Simulation summary

tetragonal TiTa2W (P4/mmm, #123), fixed TiTa2Cr cell
functional: revTPSS
theoretical band gap: 0.00 eV

trigonal LaScNi2Sn2 (P-3m1, #164), at 1 gigapascals
functional: HISS
theoretical band gap: 0.00 eV

rhombohedral ordered Sc0.5In0.25Al0.25N (R-3m, #166), (0001)-plane biaxial strain: +0.75%
functional: DD-r2SCANH
theoretical band gap: 2.59 eV

monoclinic BeCd5S4Se2 (Cm, #8)
functional: GW (G0W0@r2SCAN)
theoretical band gap: 2.23 eV

HfGe2 (Cmcm), -1.5% biaxial strain in the (010) plane
functional: PBEsol
theoretical band gap: 0.00 eV
expt.: unstrained HfGe2 (Cmcm): band gap 0 eV (a metal, no gap)

orthorhombic BiSbS3 (Pmn21, #31)
functional: DSH
theoretical band gap: 1.79 eV

tetragonal TlAlS2 (I-4m2, #119)
functional: HSE06
theoretical band gap: 2.30 eV

trigonal Zr6N2O (P-31m, #162)
functional: HSE06
theoretical band gap: 0.00 eV

trigonal Sc4Al2CN (P-3m1, #164), fixed Sc4Ga2CN cell
functional: mBEEF
theoretical band gap: 0.00 eV

tetragonal Nb5Mo3 (P4/mmm, #123), (100)-plane biaxial strain: +2%
functional: HSE06
theoretical band gap: 0.00 eV

LaMnPb (P4/nmm)
functional: PBEsol+SOC
remark: not the ground state
theoretical band gap: 0.00 eV

rhombohedral ordered Hg0.75Zn0.25S0.25Te0.75 (R3m, #160), (11-20)-plane biaxial strain: +1.2%
functional: HISS
theoretical band gap: 0.75 eV

MoSi2-type Ti2Pd, -2.25% [100] uniaxial strain
functional: MS1
theoretical band gap: 0.00 eV

orthorhombic Hf3MoCN3 (Amm2, #38)
functional: HSE06
theoretical band gap: 0.00 eV

ZrPt8 (I4/mmm)
functional: rev-vdW-DF2
theoretical band gap: 0.00 eV

cubic FrCdI3 (Pm-3m, #221)
functional: PBEsol
theoretical band gap: 0.00 eV

rhombohedral perovskite LaAlO3, uniaxially strained by +2% along [11-20], zero transverse strain
functional: r2SCAN
theoretical band gap: 4.24 eV
expt.: unstrained LaAlO3 (R-3c): band gap 5.6 eV (single crystal, optical measurement)

tetragonal ordered HgS0.4Se0.6 (I-4m2, #119)
functional: HISS
theoretical band gap: 0.33 eV

hexagonal Ba3Si5 (P-62m, #189), fixed Sr3Si5 cell
functional: mBEEF
theoretical band gap: 0.00 eV

tetragonal CuCd2GaTe4 (I-42m, #121)
functional: r2SCAN0
theoretical band gap: 2.10 eV

TiSiN2O (Cc)
functional: HSE06
theoretical band gap: 3.77 eV

rhombohedral AgLi4NBr2 (R-3m, #166), fixed NaLi4NBr2 cell
functional: HSE06
theoretical band gap: 1.53 eV

chalcopyrite ZnGeAs2
functional: HSE06
theoretical band gap: 0.97 eV
expt.: band gap 1.16 eV (thermal gap, extrapolated to 0 K, conductivity)

rhombohedral GaRhF6 (R-3, #148)
functional: r2SCAN0
theoretical band gap: 5.47 eV

tetragonal Ti4AgZn (P4/mmm, #123)
functional: HSE06
theoretical band gap: 0.00 eV

orthorhombic Mn2Fe4Al5Sn (Imm2, #44)
functional: PBEsol
theoretical band gap: 0.00 eV

orthorhombic Zr4N3 (Cmmm, #65), fixed Ti4N3 cell
functional: HSE06
theoretical band gap: 0.00 eV

tetragonal Mn2GeSe4 (I-42m, #121)
functional: GW (G0W0@r2SCAN)
theoretical band gap: 2.04 eV

cubic ordered Sc0.75Al0.25N (Pm-3m, #221), at 5 gigapascals
functional: HSE06
theoretical band gap: 1.38 eV

orthorhombic ordered Ga0.8Al0.2Sb (Imm2, #44), [001]–[010] shear strain: +6.75%
functional: B3PW91
theoretical band gap: 0.74 eV
expt.: Ga0.8Al0.2Sb (alloy, F-43m): band gap 0.94 eV (300 K, cast ingot, p-type 8.6e17 to 2.8e18 cm-3, optical)

rhombohedral VFe4AlSi2 (R-3m, #166), -2.25% (10-10) biaxial strain, out-of-plane dimension fixed
functional: HISS
theoretical band gap: 1.73 eV

trigonal Hf2TiSe3Te3 (P3m1, #156), at 2 gigapascals
functional: HSE06+D3(BJ)
theoretical band gap: 0.00 eV